Simulation summary

| Formula | Symmetry | System | Method | Remark | Result | observed |
|---|---|---|---|---|---|---|
| Cu4AgIn | C2/m, no. 12 | with the lattice vectors of Au4AgIn | HSE06 | - | frequency of the lowest Γ-point optical mode (negative values denote imaginary frequencies) 12.77 cm⁻¹ | - |
| IrAsTe | Pmn2_1, no. 31 | under biaxial strain of -2% in the (100) plane | SCAN+rVV10 | - | V/N 19 Å³ per atom | - |
| Cd3Zn2Se3STe | Cm, no. 8 | - | HSE06 | - | frequency of the lowest Γ-point optical mode (negative values denote imaginary frequencies) 35.58 cm⁻¹ | - |
| Na2TlPSe4 | I-42m, no. 121 | - | r2SCAN | doubtful | reciprocal of the direction-averaged inverse hole effective mass 1.611 m0 | - |
| CaIn2TiO6 | R3, no. 146 | - | r2SCAN | - | V/N 12 Å³ per atom | - |
| YTaN2 | P6_3/mmc, no. 194 | - | HSE06 | - | electronic density of states near the Fermi level (within about 0.2 eV) 0.016 states/eV per atom; Hill-averaged shear modulus GH 184.8 GPa; aggregate Young's modulus Y (VRH) 450.9 GPa; C11 502.3 GPa; C12 147.5 GPa; C13 139.9 GPa | - |
| hexagonal GeSb4Te7 | P-3m1 | +0.75% uniaxial strain along [11-20] | r2SCAN+rVV10 | - | elastic strain energy 0.338 meV atom⁻¹; stress along the uniaxial loading direction (positive for tension) 0.458 GPa | - |
| diplatinum silicide | Immm, no. 71 | with the lattice vectors of Cu2Si | PET-OMAD-S (machine-learned potential) | without LO-TO splitting | highest optical phonon frequency at Γ 391 cm⁻¹ | - |
| CO2 | Cc | - | TM | - | V/N 8 Å³ per atom | CO2 (Pa-3): volume = 14.82 Å³/atom (150 K, diffraction) |
| vacancy-ordered double perovskite cesium titanium(IV) iodide | - | - | r2SCAN | without LO-TO splitting | highest optical phonon frequency at Γ 198 cm⁻¹ | - |
| CdTi2Mo | P4/mmm | - | vdW-DF3-opt2 | - | formation energy -0.1 eV per atom | - |
| K3TaSeTe3 | R3m, no. 160 | +0.8% uniaxial strain parallel to [1-100] | HSE06 | - | lattice parameter a 12.34 Å; unit-cell parameter c 7.098 Å; crystallographic density Dx 4.077 g/cc; average nearest-neighbor distance 2.808 Å; smallest first-neighbour distance of potassium 3.272 Å; largest K–ligand distance in the first coordination shell 3.692 Å | - |
| TaFeRh2 | P4/mmm, no. 123 | - | HISS | doubtful: it relaxed to a cell whose proportions differ from the given one's by over 8% | magnetic moment 0.7 Bohr magnetons per atom | - |
| zinc telluride | Pmmn, no. 59 | - | PET-OMat-S (machine-learned potential) | - | mean κ_lat (T = 300 K) 2.465 W/(m K); isotropic average of the lattice thermal conductivity tensor at 300 K in the absence of isotopic disorder 2.497 W/(m K) | ZnTe (cubic, F-43m): thermal conductivity = 0.18 W/(cm K) (300 K) |
| Li2V2SeS5 | P1, no. 1 | - | PBEsol | doubtful: it relaxed to a cell whose proportions differ from the given one's by over 8% | isotropic aggregate VP 3.253 km s⁻¹; isotropic aggregate VS 1.577 km s⁻¹; Debye temperature from elastic constants 189.8 K | - |
| CrNi4 | I4/m, no. 87 | - | PET-OMat-S (machine-learned potential) | - | bulk modulus K 207 GPa | - |
| CdPbTe2 | R-3m, no. 166 | - | HSE06 | - | computed band-gap energy 0.2 eV | - |
| Mg4NiTl | I422, no. 97 | - | PET-OMat-S (machine-learned potential) | - | formation energy 0.0 eV per atom | - |
| InGa4As4P | Imm2, no. 44 | - | PBEsol | - | formation energy -0.3 eV per atom | - |
| PdFeOTe | P4/nmm, no. 129 | -1.5% uniaxial strain parallel to [110] | MACE-MPA-0 (machine-learned potential) | - | elastic strain energy 2.401 meV atom⁻¹; stress along the uniaxial loading direction (positive for tension) -2.936 GPa | - |
| Mo2P3 | P-6m2, no. 187 | under biaxial strain of +2.25% in the (0001) plane | HSE06 | - | frequency of the lowest Γ-point optical mode (negative values denote imaginary frequencies) 147.1 cm⁻¹ | - |
| Zn2Sb2O7 | C2/c, no. 15 | - | LDA | doubtful: it includes the strain energy of another functional's geometry | formation energy -1.6 eV per atom | - |
| Hf2Pb | Cmcm, no. 63 | - | HSE06 | - | formation energy -0.1 eV per atom | - |
| PdAu2Ga | Fmmm, no. 69 | - | LDA | - | electronic density of states near the Fermi level (within about 0.4 eV) 0.325 states/eV per atom | - |
| Pb2Sn2SSe3 | Pmm2, no. 25 | +1.5% uniaxial strain parallel to [010] | r2SCAN | - | frequency of the lowest Γ-point optical mode (negative values denote imaginary frequencies) -115.5 cm⁻¹ | - |
| Sr2Fe2OS2F2 | I4/mmm, no. 139 | - | PBEsol+SOC | - | magnetic moment 0.9 Bohr magnetons per atom | - |
| PtAu | P4/nmm, no. 129 | - | MACE-MPA-0 (machine-learned potential) | - | V/N 17 Å³ per atom | - |
| barium metaantimonate | Pbam, no. 55 | - | PBEsol | - | frequency of the lowest Γ-point optical mode (negative values denote imaginary frequencies) 65.16 cm⁻¹; one-third of the trace of the high-frequency dielectric tensor 4.599; isotropically averaged refractive index n(λ → ∞) 2.144 | - |
| RbKSeS | P3m1, no. 156 | - | PBEsol | - | electron band mass 0.36 m0 | - |
| Sc2TiS4 | Cmmm, no. 65 | - | MACE-MPA-0 (machine-learned potential) | - | Hill-averaged shear modulus GH 50.30 GPa; aggregate Young's modulus Y (VRH) 123.2 GPa; Poisson's ratio (Voigt–Reuss–Hill average) 0.224; isotropic aggregate VP 6.540 km s⁻¹; isotropic aggregate VS 3.899 km s⁻¹; Debye temperature from elastic constants 480.9 K | - |
| TiPd5Si4 | P4/mmm, no. 123 | with the lattice vectors of TiRu5Si4 | HSEsol | - | computed band-gap energy 0.0 eV | - |
| RbAuSe2O8 | P-1, no. 2 | - | SevenNet-0 (machine-learned potential) | - | formation energy -0.7 eV per atom | - |